Simulation summary

r2SCAN run on BiSbSe3, sheet, +1.2% biaxial strain in its plane (remark: doubtful) finished: hole mass (harmonic mean over directions) = 0.988 m_e
LDA run on Li7TaO6 in R3 (remark: doubtful) finished: electron effective mass = 2.32 m_e
PBEsol run on tetragonal SrCo2P2 in I4/mmm, no. 139 finished: volume = 15.9 Å³/atom [experiment: volume 16.71 Å³/atom (diffraction)]
PBE run on rhombohedral PbHfO3 (lead hafnium oxide) in R3m, no. 160 finished: volume = 14.6 Å³/atom [experiment: PbHfO3 (Pbam): volume 14.10 Å³/atom (100 K, diffraction)]
HSE06+D3(BJ) run on rhombohedral ordered Sc0.75In0.25N in R-3m, no. 166 finished: computed band gap = 1.72 eV
HSE06@PBE run on CsNaF2 in P4/mmm finished: computed band gap = 5.89 eV
LDA run on tetragonal Pb2ZrTiO4S2 in I4mm, no. 107 finished: formation energy = -2.22 eV/atom
SCAN run on monoclinic PtNi2GeSi2 in Pm, no. 6, on the lattice of CoNi2GeSi2 finished: computed band gap = 0.00 eV
PBEsol run on trigonal TaNbCN in P3m1, no. 156, +1.2% uniaxial strain along [0001] finished: volume = 11.0 Å³/atom
PBE run on AlSc3N4 in Pmmm finished: volume = 10.9 Å³/atom
PBE run on MnP-type palladium monogermanide in Pnma, no. 62, +0.5% uniaxial strain along [100] finished: density of states within about 0.2 eV of the Fermi level = 0.278 states/eV per atom, energy relative to the unstrained cell = -0.001 meV/atom, uniaxial stress, positive in tension = 0.221 GPa
PBEsol run on tetragonal WSe3 (tungsten triselenide) in P4/nmm, no. 129 finished: formation energy = 0.23 eV/atom
GFN1-xTB (tight binding) run on Ti4VCN4 in R3m finished: volume = 8.8 Å³/atom
PBE+D3(BJ) run on orthorhombic W3ZrSe8 in Pmm2, no. 25, -0.5% uniaxial strain along [001] finished: longest distance from Se to its first shell of neighbours = 2.674 Å, mean transverse strain = 0.090 %
PET-OMat-S (machine-learned potential) run on orthorhombic Ag3Sb in Pmm2, no. 25 (remark: without LO-TO splitting) finished: highest zone-center phonon = 132 cm-1
MACE-MPA-0 (machine-learned potential) run on MnFePtNi in P4mm, -0.8% biaxial strain in the (110) plane finished: volume = 13.2 Å³/atom